First-principles data

Calculations on SrHSCl (P63mc) with r²SCAN (remark: without LO-TO splitting) yield an ω_max(Γ) of 2727 cm⁻¹.

With r2SCAN+rVV10, we obtain for TaLuP2 (P6_3/mmc) a volume per atom of 17.8 Å3/atom.

With r²SCAN, we obtain for InHf2C (R3m) a volume per atom of 17.6 Å3/atom.

Calculations on InSc2YN4 (Pmmm) (+0.75% (010) biaxial strain) with TM yield a volume per atom of 12.7 Å3/atom.

With vdW-DF-cx, we obtain for In4ZnMgO8 (R3m) (remark: doubtful: it includes the strain energy of another functional's geometry) a heat of formation of -1.81 eV atom⁻¹.

With r²SCAN, we obtain for CsK3Au2Bi2 (Pm) a density of 5.812 g/cc, a mean NN distance of 3.155 Å, an a-axis length of 6.456 Å, a cell parameter along the b axis of 6.952 Å, a unit-cell parameter c of 7.165 Å and a β (conventional cell) of 109.4 deg.

With PET-MAD-S 1.6 (machine-learned potential), we obtain for CdSc2SiN4 (I-42m) (at 10 GPa) a volume per atom of 12.4 Å3/atom.

With PET-OMat-S (machine-learned potential), we obtain for In5As4Sb (I-4) a G_VRH of 23.64 GPa, an aggregate Young's modulus Y (VRH) of 60.47 GPa, a C11 of 71.99 GPa, a C12 of 29.67 GPa, a C13 of 35.39 GPa and a C33 of 65.86 GPa.

Calculations on In3AlN4 (P-43m) with HSE yield a theoretical lowest direct band-gap energy E_dir of 1.566 eV.

Calculations on Zn2Ag2Y (I4/mmm) (-1.2% (110) biaxial strain) with PET-OMat-S (machine-learned potential) (remark: without LO-TO splitting) yield an ω_max(Γ) of 234 cm⁻¹.

Calculations on antiperovskite Sr3SnO (Pm-3m) with PBEsol+D3 (remark: without LO-TO splitting) yield an ω_max(Γ) of 272 cm⁻¹.

With HISS, we obtain for Pd3LiNaO4 (Imm2) a theoretical E_gap of 2.86 eV.

Calculations on AlTlPAs (R3m) with GGA-PBEsol yield a wavenumber of the lowest-lying optical phonon at the Brillouin zone centre (negative if imaginary) of 31.25 cm⁻¹.

Measurements on Cd0.2Zn0.8Se (alloy, zincblende, F-43m) find a band gap of 2.37 eV (film, 300 K, spectroscopic ellipsometry). With revM11, we obtain for Zn4CdSe5 (R3m) (remark: doubtful: the k-mesh, or the interpolation on it, may be too coarse) a theoretical E_gap of 7.55 eV.

With r²SCAN, we obtain for Cs2La2ZnCdSe6 (Amm2) a theoretical lowest direct band-gap energy E_dir of 2.607 eV.

With DFT-LDA, we obtain for Ga4Zr3HfSb4 (I4mm) (remark: doubtful: it includes the strain energy of another functional's geometry) a heat of formation of -0.48 eV atom⁻¹.